First-principles data

r2SCAN run on Rb3YO3 [C2/m] finished: ρ_calc = 3.90 g cm⁻³, formation energy with respect to competing phases = 61 meV/atom, energy of cohesion = 4.21 eV atom⁻¹
r2SCAN run on Li3AlSiO5 [Pna21] finished: calculated VBM–CBM gap = 5.70 eV
r2SCAN+rVV10 run on AgAuTe2Se2 [P2/c] finished: ρ_calc = 7.71 g cm⁻³, formation energy with respect to competing phases = 32 meV/atom, energy of cohesion = 2.98 eV atom⁻¹, N(EF) = 0.05 per eV per atom
r2SCAN run on cuprite-type Ag2O finished: average volume per atom = 17.9 Å³/atom [observed: volume = 17.98 Å³/atom (diffraction)]
r2SCAN+rVV10 run on stannite CuZn2GaSe4 [I-42m] finished: surface energy of the most stable (001) termination = 0.674 J/m^2
G₀W₀@r2SCAN run on La2Bi4O9 [C2] finished: calculated G₀W₀ quasiparticle band gap = 2.66 eV
vdW-DF-cx run on 4H-SnSe2 [P63mc] finished: total magnetic moment per atom = 0.00 μB/atom
r2SCAN run on Ba2LaO3 [Immm], Zn interstitial defect (Zn_{i}) (remark: for that concentration alone, with the framework broken) finished: binding energy Eb of one inserted Zn atom = -3.04 eV
r2SCAN+rVV10 run on K3VSe4(213) surface [I-42m] (remark: perhaps lowered by a distortion) finished: surface energy γ = 0.15 J/m^2
an optimally tuned hybrid (PBE-based) run on InAlSb2 [P-4m2] finished: short-range HFX fraction αSR (tuned) = 27.4 %, mean-square spread of the Wannier orbital chosen for optimal tuning = 4.56 Å²
r2SCAN run on ZrGe2O6 [Pbcn] finished: average surface energy γ_avg of the Wulff particle = 1.32 J/m^2, fraction of the Wulff shape covered by the predominant {hkl} family = 63 %, equilibrium morphology flatness = 1.05, crystal elongation from the Wulff construction = 1.02, degree of sphericity of the equilibrium crystal habit = 0.927, E_f of a 5 nm nanoparticle = -2.333 eV atom⁻¹
r2SCAN run on ilmenite CoTiO3 finished: largest site-resolved magnetic moment = 2.52 μ_B, μ0M = 0.00 T, E(lowest non-FM order) − E(FM) = -5 meV per magnetic atom [observed: ordered moment = 3.08 μB (ilmenite, for Co, 1.5 K, neutron powder diffraction)]
r2SCAN run on CaLaMnNbO6 [Pc] finished: average volume per atom = 12.8 Å³/atom
r2SCAN+rVV10 run on Hf2N [P-3m1] finished: ρ_calc = 13.36 g cm⁻³, energy of cohesion = 7.48 eV atom⁻¹, N(EF) = 0.72 per eV per atom
RPBE run on Ni6CuAl(112) surface [P4/mmm] (remark: on (112), next to Ni) finished: dissociation barrier of adsorbed H2 (RPBE) = 0.08 eV, ETS for H2 dissociation in RPBE = -0.03 eV
r2SCANh run on Y5GaSe5 [C2/m] finished: ΔHf = -1.95 eV atom⁻¹
r2SCAN run on Lu3In [P63/mmc] finished: K0 = 58 GPa
optB86b-vdW run on BiO2 [C2/c] finished: total magnetic moment per atom = 0.00 μB/atom
HSE06 run on La2FeGaO6 [P21/c] finished: calculated VBM–CBM gap = 3.44 eV
r2SCANh run on Mg16Sn15SiO48 [R3] finished: ρ_calc = 5.58 g cm⁻³, formation energy with respect to competing phases = 31 meV/atom
r2SCAN+rVV10 run on TaNbC2 [R-3m] finished: total magnetic moment per atom = 0.00 μB/atom
r2SCAN run on Be8Sn7GeAs12P4(230) surface [P1] (remark: may be polar) finished: surface energy γ = 0.93 J/m^2
r2SCAN run on Sr3IrO6 [P21/c] finished: ρ_calc = 6.23 g cm⁻³, formation energy with respect to competing phases = 14 meV/atom, energy of cohesion = 5.25 eV atom⁻¹
HSE06 run on pseudobrookite-type Sc2TiO5 finished: calculated direct band gap = 5.02 eV